DFT results

1. In$_2$TeSe in #8, -2.4% uniaxial strain along [100]: PBE+D4 average volume per atom 32 Å³/atom
2. Al12As9SbP2 in Pm, +2.4% biaxial strain in the (010) plane: PBE average volume per atom 24 Å³/atom
3. Co2RuPtSi8 in Pmm2: PBE average volume per atom 14 Å³/atom
4. rhombohedral Sb2Se3 in R-3m: rev-vdW-DF2 average volume per atom 28 Å³/atom; vs experiment: Sb2Se3 (Pnma): volume = 27.09 Å³/atom (diffraction)
5. Au3Ag4In5 in Cm, -0.75% biaxial strain in the (010) plane: r2SCAN average volume per atom 20 Å³/atom
6. Hg$_4$SnSe$_5$ in #139: PBEsol average volume per atom 23 Å³/atom
7. WTi$_2$V$_2$C$_5$ in #160, +0.8% biaxial strain in the (0001) plane: GFN1-xTB (tight binding) average volume per atom 9 Å³/atom
8. HfTe$_2$ in #164: PBE+D3(BJ) average volume per atom 29 Å³/atom
9. CuAu-ordered Ga2AsSb in P-4m2: SevenNet-l3i5 (machine-learned potential) average volume per atom 27 Å³/atom
10. cubic RbPbBr$_3$ in #221, at 2 GPa: PET-OMat-S (machine-learned potential) average volume per atom 39 Å³/atom
11. Li7BiO6 in R3: PET-OMat-S (machine-learned potential) average volume per atom 10 Å³/atom
12. Ti2V2Si3Ge in Pmm2, +1.5% uniaxial strain along [001]: PET-MAD-S 1.6 (machine-learned potential) average volume per atom 14 Å³/atom
13. V$_3$NiAl$_2$C in #227: PBE average volume per atom 12 Å³/atom
14. BaCa$_3$O$_4$ in #12, -1.5% biaxial strain in the (010) plane: PBEsol average volume per atom 15 Å³/atom
15. Ga6PAs5 in Cm, -0.75% biaxial strain in the (001) plane: MACE-MPA-0+D3(BJ) (machine-learned potential) average volume per atom 22 Å³/atom
16. BaCaHf2O6 in P4/mmm, at 10 GPa: PBEsol average volume per atom 13 Å³/atom
17. LiCuBr$_2$ in #115, -1.5% biaxial strain in the (001) plane: PBE+D3(BJ) average volume per atom 22 Å³/atom
18. CdSeO$_3$ in #62, +2.4% biaxial strain in the (010) plane: PBE average volume per atom 15 Å³/atom; vs experiment: unstrained CdSeO3 (Pnma): volume = 13.43 Å³/atom (298 K, diffraction)
19. Ba$_2$SrTi$_3$O$_9$ in #25, -1.2% uniaxial strain along [001]: PBE average volume per atom 13 Å³/atom
20. InGaN$_2$ in #8, +0.8% uniaxial strain along [100]: PET-OMat-S (machine-learned potential) average volume per atom 14 Å³/atom
21. LiLaMo$_2$O$_8$ in #82, at 8 GPa: MACE-MPA-0 (machine-learned potential) average volume per atom 13 Å³/atom
22. TiMo$_2$NiGe$_8$ in #6, -1% biaxial strain in the (010) plane: PBE average volume per atom 16 Å³/atom
23. Ga$_2$SeTe$_2$ in #12: LDA average volume per atom 26 Å³/atom
24. Hf2Rh3Zn3 in P4mm, +1% biaxial strain in the (001) plane: PBE average volume per atom 16 Å³/atom